First-principles data

| crystal | space group | system | method | remark | result | measured |
|---|---|---|---|---|---|---|
| Ga2Ni12CoSb | I4/mmm, #139 | - | r2SCAN | - | density 9.37 g/cm³; energy above competing phases 30 meV/atom; cohesive energy 4.44 eV/atom; states at Fermi level 0.87 per eV per atom | - |
| In7GaGe7O28C | P1, #1 | - | HSE06 | - | calculated band gap 3.45 eV | - |
| W2HgSe2S2 | Pm, #6 | - | r2SCAN | - | energy of the cheapest swap of two unlike atoms 8.33 eV | - |
| CoLaC2 | Amm2, #38 | - | r2SCAN | - | density 6.77 g/cm³; energy above competing phases 21 meV/atom; cohesive energy 6.26 eV/atom; states at Fermi level 0.30 per eV per atom | - |
| CuBaGeO | P4/nmm, #129 | - | r2SCAN+rVV10 | - | density 6.57 g/cm³; energy above competing phases 71 meV/atom; cohesive energy 4.71 eV/atom; states at Fermi level 0.17 per eV per atom | - |
| zinc pyroarsenate | P-3, #147 | - | r2SCAN+rVV10 | - | volume 10.6 Å³/atom | Zn2As2O7 (C2/c): volume 12.13 Å³/atom (240 K, diffraction) |
| AlGaCu2Te4 | I-4, #82 | - | HSE06 | - | calculated least direct gap 1.70 eV; calculated band gap with spin-orbit coupling 1.36 eV | AlGaCu2Te4 (alloy, I-42d): band gap 1.65 eV (film, optical absorption), band gap 1.42 eV (nanostructure) |
| VAcO4 | I4_1/amd, #141 | (100) slab | r2SCAN | - | surface energy 0.50 J/m2 | - |
| Fe2CoNiP8 | P1 | - | r2SCAN | - | volume 13.0 Å³/atom | - |
| B-tantalum(V) oxide | C2/c, #15 | - | HSE06 | - | calculated least direct gap 4.92 eV; density 8.73 g/cm³; energy above competing phases 9 meV/atom | Ta2O5 (Amm2): band gap 4.0 eV (powder, diffuse reflectance); Ta2O5 (phase not stated): density 8.2 g/cm³ (printed as specific gravity) |
| Pt3Ge2 | Pnma, #62 | - | r2SCAN | - | elongation of the equilibrium shape 1.15; flatness of the equilibrium shape 1.27; share of the equilibrium shape on its main form of face 23 %; mean surface energy of the equilibrium shape 1.21 J/m²; formation energy of a 5 nm particle -0.283 eV per atom; sphericity of the equilibrium shape 0.93 | - |
| CuCrO4 | P-1 | - | r2SCAN+U+rVV10 | the magnetic order is undecided | largest atomic moment 0.70 μB; magnetisation 0.14 T; lead of parallel spins over the best other order 0.0 meV per magnetic atom | - |